Ga2 La1 Ni4 Y1 [P-6m2, hexagonal] by SOGGA → volume 16.6 Å^3/atom
hexagonal β-CuCNS by PBEsol (remark: without LO-TO splitting) → maximum zone-center phonon frequency (no LO-TO splitting) 2167 cm⁻¹ [experiment: CuCNS (3-layer polytype, R3m): highest zone-centre phonon = 2173 cm⁻¹ (powder, Raman)]
Au1 Lu3 Ni2 [P4/mmm, tetragonal] by PBEsol → calculated electronic band gap 0.00 eV
Pt1 W1 Zr6 [I4/mmm, tetragonal] by AM05 → N(E) within ~0.2 eV of EF 1.094 states/eV per atom
Bi1 V1 Zr1 [I4/mmm, tetragonal] by HSE12s → magnetization M 0.23 μB/atom
HfMnRuRh [F-43m] by OFR2 → N(E) within ~0.2 eV of EF 0.680 states/eV per atom, mean Fermi speed 2.559 10⁵ m/s, spin polarization P close to the Fermi level 71.64 %, highest spin magnetic moment among all atomic sites 3.691 μ_B
Ga1 Rh6 Sn1 [Cmmm, orthorhombic] by MACE-MPA-0 (machine-learned potential) → E_form -0.29 eV/atom
Nb2 W1 Zn1 [P4/mmm, tetragonal] by r²SCAN+rVV10 → E_form -0.04 eV/atom
Cu1 In3 Sr2 [Cm, monoclinic] by PBEsol (remark: without LO-TO splitting) → maximum zone-center phonon frequency (no LO-TO splitting) 148 cm⁻¹
Ca1 Cd1 Mg2 O4 [Cmmm, orthorhombic], under biaxial strain of -1.5% in the (001) plane by r2SCAN → calculated electronic band gap 3.03 eV
Al1 Cu1 Nb1 W1 [Pmm2, orthorhombic], in the NbWIrCu lattice by HISS → N(E) within ~0.2 eV of EF 0.408 states/eV per atom, mean Fermi speed 4.329 10⁵ m/s
Ca1 Se4 Zn3 [P-43m, cubic] by LDA → volume 24.9 Å^3/atom